| compound | symmetry | observed | method | high-frequency dielectric constant ε_∞ (r2SCAN) |
|---|---|---|---|---|
| YLuO2I2 | No. 99 | - | r2SCAN | 4.54 |
| AlPS4 | No. 112 | - | r2SCAN | 4.14 |
| CdPb2O2Br2 | No. 12 | - | r2SCAN | 4.96 |
| AlTlO2 | No. 198 | - | r2SCAN | 4.77 |
| TeO2 | No. 92 | TeO2 (alpha, tetragonal paratellurite, P41212): electronic permittivity = 5.38 (single crystal, along c, 300 K, FT-IR reflectance) | r2SCAN | 3.99 |
| Bi2Ge3Te6 | No. 166 | - | r2SCAN | 38.26 |
| AlLiSi4O10 | No. 3 | - | r2SCAN | 2.27 |
| NaCuTe | Pnma | - | r2SCAN | 8.41 |
| BeCN2 | No. 119 | - | r2SCAN | 3.49 |
| GaBaF5 | No. 19 | - | r2SCAN | 2.33 |
| AlCs3O3 | No. 14 | - | r2SCAN | 3.15 |
| LiN3 | No. 166 | - | r2SCAN | 2.67 |
| Mg4Sb2O9 | No. 165 | - | r2SCAN | 3.38 |
| LaYN2 | R-3m | - | r2SCAN | 11.09 |
| SnSr3Se4 | No. 160 | - | r2SCAN | 7.18 |
| Al3PSe3 | No. 9 | - | r2SCAN | 6.00 |
| LiZnHB2O5 | P1 | - | r2SCAN | 2.58 |
| BaCaMo2O8 | C2/c | - | r2SCAN | 2.82 |
| HgSb2O6 | No. 162 | - | r2SCAN | 4.41 |
| La3As2O7Br | P42/mnm | - | r2SCAN | 3.78 |
| AlAcCl6 | No. 5 | - | r2SCAN | 2.75 |
| GaLiS2 | No. 122 | - | r2SCAN | 4.64 |
| Bi2Au3K2Cs | No. 166 | - | r2SCAN | 10.43 |
| HgCsOBr | No. 63 | - | r2SCAN | 3.51 |
| Lu2TeO6 | No. 150 | - | r2SCAN | 3.70 |
| LuOCl | R-3m | - | r2SCAN | 3.34 |
| Ca2SeI2 | No. 166 | - | r2SCAN | 4.10 |
| wurtzite LiCl | - | LiCl (rocksalt, Fm-3m): electronic permittivity = 2.7 (long-wavelength electronic) | r2SCAN | 2.39 |
| AuCa2O2Cl | No. 166 | - | r2SCAN | 3.93 |
| Sr2N2H4 | No. 44 | - | r2SCAN | 3.33 |
| Bi2RbBrF6 | No. 12 | - | r2SCAN | 3.29 |
| PdAgLiI6 | No. 146 | - | r2SCAN | 15.68 |